Zn3S2Te [P3m1] was studied in PET-OMAD-S (machine-learned potential), where its elastic constant C44 equals 24.56 GPa, its Poisson's ratio (Hill average) equals 0.298, its longitudinal speed of sound in a polycrystal equals 4.584 km/s, its transverse speed of sound in a polycrystal equals 2.461 km/s and its elastic Debye temperature equals 292.0 K. HgSnSiO [R3m] was studied in SevenNet-l3i5 (machine-learned potential), where its formation energy equals -0.1 eV per atom. Within rev-vdW-DF2, HfPdS$_{4}$ (hafnium palladium sulfide) [P2/m] is found to have a mean distance from the S site to its 3 nearest neighbours of 2.486 Å. Within PBE, LiGaGe (lithium gallium germanide) [P6$_{3}$mc] (+2% biaxial strain in the (0001) plane) (remark: doubtful) is found to have a density of states within about 0.2 eV of the Fermi level of 0.108 states/eV per atom. Within rev-vdW-DF2, ZrWTi$_{2}$Si$_{4}$ (zirconium tungsten titanium silicide) [Pmm2] is found to have a density of states within about 0.2 eV of the Fermi level of 0.565 states/eV per atom. SiC [Pmma] was studied in PBEsol, where its volume equals 11 Å³ per atom. Experimentally, SiC (R3m) has a volume of 10.35 Å³/atom (diffraction). CaZnFe$_{4}$O$_{8}$ (calcium zinc iron oxide) [R3m] was studied in rigid-ion Morse (force field), where its lowest optical phonon at the zone centre (negative if imaginary) equals 148.5 cm⁻¹. Within PBE+D3(BJ), MoReP2Br2 [P-6m2] is found to have a density of states within about 0.2 eV of the Fermi level of 0.622 states/eV per atom. LuYOsMg [F-43m] was studied in PET-OMat-S (machine-learned potential), where its volume equals 21 Å³ per atom. Ti$_{2}$Zr$_{2}$MoC$_{5}$ (titanium zirconium molybdenum carbide) [R3m] (+1.5% biaxial strain in the (0001) plane) was studied in PBEsol, where its computed band gap equals 0.0 eV. Within rigid-ion Morse (force field), Ca$_{2}$TiSnO$_{6}$ (calcium titanium tin oxide) [P4/mmm] (at 12 GPa) is found to have a volume of 11 Å³ per atom. Within r2SCAN, GeSi$_{7}$ [R3] is found to have a density of states within about 0.2 eV of the Fermi level of 0.052 states/eV per atom. SiGe5N8 [Pm] was studied in LDA, where its volume equals 12 Å³ per atom. CdMnPI [Cm] (+2% biaxial strain in the (001) plane, other dimensions held) was studied in LDA, where its density of states within about 0.4 eV of the Fermi level equals 0.390 states/eV per atom, its largest spin moment on one atom equals 3.703 μB, its energy relative to the unstrained cell equals 2.628 meV/atom and its mean in-plane stress, positive in tension equals 0.828 GPa. AlBN$_{2}$ [R3m] (+2% biaxial strain in the (0001) plane) was studied in HSE06@PBE, where its computed smallest direct gap equals 5.443 eV. Within PBEsol, IrAgGa6 [P-6m2] (at 4 GPa) is found to have a change in volume of -3.914 %. Within rSCAN, rock-salt HfC [Fm-3m] is found to have a volume of 12 Å³ per atom. rorisite (CaFCl) [P4/nmm] was studied in HSE06@PBE, where its computed band gap equals 7.4 eV. HfV$_{3}$O$_{8}$ (hafnium vanadium oxide) [P2/m] was studied in PET-OMat-S (machine-learned potential), where its lowest optical phonon at the zone centre (negative if imaginary) equals 103.2 cm⁻¹. Within PBE, Sn$_{4}$GeS$_{3}$Te$_{2}$ [R3m] (-0.5% biaxial strain in the (0001) plane) is found to have a volume of 27 Å³ per atom. WSiC2 [P3m1] (+2.25% biaxial strain in the (0001) plane) was studied in PBEsol+SOC, where its computed band gap equals 0.0 eV. Within PET-OMat-S (machine-learned potential), Pb2TeS [R-3m] (+1.5% biaxial strain in the (0001) plane) is found to have an energy relative to the unstrained cell of 2.467 meV/atom and a mean in-plane stress, positive in tension of 0.877 GPa. Within PBE, Fe3AuC2 [P6/mmm] is found to have a magnetic moment of 0.2 μB per atom. InAlS$_{3}$ (indium aluminum sulfide) [P6$_{3}$/mmc] was studied in PBE+D3(BJ), where its electron effective mass equals 0.15 electron masses.